Computed values

sphalerite (zinc monosulfide), (110) face, thickness t = 11.4 Å; GGA-PBE; electron affinity: 3.56 eV; vs experimental value: electron affinity 3.8 eV ((110) face, photoemission ionisation energy minus band gap)
In<sub>5</sub>GaTe<sub>2</sub>Se<sub>4</sub> (No. 8), isolated sheet, 2L; PBE+D3(BJ) (remark: doubtful); electron affinity: 4.70 eV
CdTiBrCl<sub>5</sub>, isolated sheet; GGA-PBE; electron affinity: 5.74 eV
ditantalum pentoxide (No. 65), (010) face, thickness t = 6.6 Å; RPBE; electron affinity: 3.51 eV; vs experimental value: Ta2O5 (phase not stated): electron affinity 3.3 eV
ordered Ge<sub>0.2</sub>Si<sub>0.8</sub> (No. 12), (001) face, 8.3 Å slab, dangling bonds saturated with H; GGA-PBE; electron affinity: 3.54 eV
alpha-molybdenum(III) chloride (No. 12), isolated sheet, 2L; rev-vdW-DF2; electron affinity: 5.07 eV
thorium(IV) silicate (No. 141), (110) face, thickness t = 5.0 Å; HSEsol; electron affinity: 2.59 eV
LaSiGeTaO8 (I-4m2), (100) surface, 3.5 Å film; HSE06@PBE; electron affinity: 3.95 eV
SnSiO4 (Cmmm), (010) surface, 6.4 Å film; GGA-PBE; electron affinity: 5.65 eV
Li2TaNbO6 (R-3), (11-20) surface, 5.2 Å film; HSE06@PBE; electron affinity: 2.75 eV
InGaAl2N4 (P3m1), (11-20) surface, 4.8 Å film; HSE06@PBE; electron affinity: 3.95 eV
SrCa4S5 (R-3m), (11-20) surface, 8.1 Å film; GGA-PBEsol; electron affinity: 2.23 eV